First-principles data

[r²SCAN+rVV10] Ag2Hg2GeO5 [P-4]: heat of formation = -0.77 eV atom⁻¹
[PBEsol+DMFT at 600 K with U = 6.6 eV and a fixed double counting] NbMn6Al6Si8 [I4/mmm], u: 6.6, double counting: fixed, bands: pbesol, kelvin: 600: proportion of states on the magnetic ions at the poorer edge of the DMFT band gap, defined as 0 if the gap is absent or set by a broad band = 0.00 %
[DFT (r2SCAN)] Be15Al4O21 [P31m], (11-21)-oriented surface (remark: may be polar): γ_surf = 1.78 J/m^2
[DFT (r2SCAN)] TaPtCu [Imm2], (101)-oriented surface: γ_surf = 2.32 J/m^2
[PET-MAD, harmonic, on a structure that the potential relaxed and DFT didn't] Ge2WO5 [Cc]: MLIP-predicted lowest ω_opt(Γ) (< 0 if imaginary) = 69 cm⁻¹, maximum phonon frequency at Γ from a machine-learned interatomic potential (no NAC) = 967 cm⁻¹, lowest phonon frequency at cell-doubling wavevectors from a machine-learning potential (negative if imaginary) = 31 cm⁻¹, largest imaginary phonon frequency from a machine-learning potential (given as negative, 0 if none) = 0 cm⁻¹, MLIP maximum phonon frequency = 971 cm⁻¹, average vibrational frequency calculated with a machine-learned force field = 338 cm⁻¹
[DFT (r2SCAN)] SrTaCu2As3 [C2/m]: ρ_calc = 6.51 g/cm3, E_hull (compound itself excluded from the hull) = 73 meV/atom, cohesive energy per atom = 4.30 eV atom⁻¹
[r²SCAN+rVV10] Tl2YCuSe3 [P6_3/mmc]: heat of formation = -1.04 eV atom⁻¹
[r²SCAN+rVV10] ScAlP [P3m1]: total magnetic moment per atom = 0.00 μ_B/atom
[DFT (r2SCAN)] TiCrGe [P-62m]: ρ_calc = 6.34 g/cm3, E_hull (compound itself excluded from the hull) = 8 meV/atom, cohesive energy per atom = 4.46 eV atom⁻¹, density of states at the Fermi level = 0.42 per eV per atom
[r²SCAN+rVV10] Pt2SnVSe6 [P2_1/m] (remark: the magnetic order is undecided): largest atom-resolved magnetic moment = 1.96 μ_B, volume magnetization μ0M = 0.00 T, abs(P(EF)) = 0.00 %, min(E_non-FM) − EFM = -16 meV per magnetic atom
[DFT (r2SCAN)] Bi3InIr4O14 [R-3m]: bulk modulus B0 = 205 GPa
[DFT (r2SCAN)] Chevrel-phase Mo3S4: average volume per atom = 19.3 Å^3/atom; vs observed: volume = 18.99 Å³/atom (diffraction)
[PBEsol+DMFT at 600 K with a fixed double counting] Li2Ti3Sb2Te2 [P-3m1], double counting: fixed, bands: pbesol, kelvin: 600: proportion of states on the magnetic ions at the poorer edge of the DMFT band gap, defined as 0 if the gap is absent or set by a broad band = 0.00 %
[DFT (r2SCAN)] rutile FeO2, (210)-oriented surface: γ_surf = 0.58 J/m^2
[a photovoltaic cell's simulation (drift-diffusion, with G0W0's gap and AMSET on r²SCAN's bands)] OsSbSe [P21/c], light: sun, lifetime: 1, gap: G0W0, bands: semilocal: power conversion efficiency (PCE) under sunlight = 12.6 %, PV cell open circuit voltage under solar irradiation = 0.65 V, short-circuit responsivity under the solar spectrum = 258 mA/W, FF under sunlight = 75 %
[r²SCAN+rVV10] Cu2HgBeO5 [P2]: average volume per atom = 10.1 Å^3/atom
[DFT (r2SCAN)] Sr2Fe3RuSi4 [P4/nmm]: shear modulus μ = 58 GPa, Young's modulus E = 133 GPa
[r²SCAN+U+rVV10] CoSbF6 [R-3]: ρ_calc = 4.56 g/cm3, E_hull (compound itself excluded from the hull) = 39 meV/atom
[r²SCANh] Cr2ReO5 [C2/c]: average volume per atom = 10.4 Å^3/atom
[DFT (r2SCAN)] Fe4Co8Al3P [P4/mmm]: bulk modulus B0 = 208 GPa
[DFT (r2SCAN)] VWNi2 [Pm] (remark: the magnetic order is undecided): largest atom-resolved magnetic moment = 0.66 μ_B, volume magnetization μ0M = 0.00 T, abs(P(EF)) = 0.00 %, min(E_non-FM) − EFM = 0.0 meV per magnetic atom
[DFT (r2SCAN)] Be4NiO5 [Pmn2_1]: average volume per atom = 7.4 Å^3/atom
[DFT (r2SCAN)] ScNi2Si3 [I4/mmm] (remark: the magnetic order is undecided): total magnetic moment per atom = 0.06 μ_B/atom
[DFT (r2SCAN)] PtSc2ZrO6 [C2/m]: heat of formation = -3.05 eV atom⁻¹